First-principles data

FeGa2N3 (Cmc21); r2SCAN, with HSE06's ε∞; static dielectric constant ε_0 11.2
K2CdSiTe2Se2 (Fmm2); r2SCANh; static dielectric constant ε_0 8.9
zinc(II) oxide; DFT (r2SCAN); static dielectric constant ε_0 9.1; vs measured: static permittivity 9 (300 K, bulk)
Zr3Pt3Sb4 (I-43d); DFT (r2SCAN); static dielectric constant ε_0 42.3
ScGaAs2 (Pmc21); DFT (r2SCAN); static dielectric constant ε_0 14.5
rhombohedral lanthanum gallate; r2SCANh; static dielectric constant ε_0 29.3; vs measured: LaGaO3 (Pnma): static permittivity 27 (by microwave measurement, on a polycrystal)
Hg2GaSCl2 (C2/m); HSEsol; static dielectric constant ε_0 9.2
rhombohedral mercury titanate (R3c); DFT (r2SCAN); static dielectric constant ε_0 68.3
NaGdTi2O6 (Cmc21); r2SCAN, with HSE06's ε∞; static dielectric constant ε_0 45.4
Gd5Ti2TaO14 (P1); r2SCAN, with HSE06's ε∞; static dielectric constant ε_0 49.7
CsLu4Ga3Hf2O15 (P3); r2SCANh; static dielectric constant ε_0 11.2
ordered NaSn0.5Ge0.5I1.5Br1.5 (R3); r2SCAN+rVV10; static dielectric constant ε_0 12.3
Mn2Ti3GeO12 (Cmmm); r2SCAN+U, with PBEsol+U's ε∞; static dielectric constant ε_0 43.0
ordered In0.125Ga0.875N (Cm); r2SCANh; static dielectric constant ε_0 10.0
Zn3Te2S (Cc); r2SCANh; static dielectric constant ε_0 9.8
NaCaPbInSe4 (Imma); DFT (r2SCAN); static dielectric constant ε_0 129.7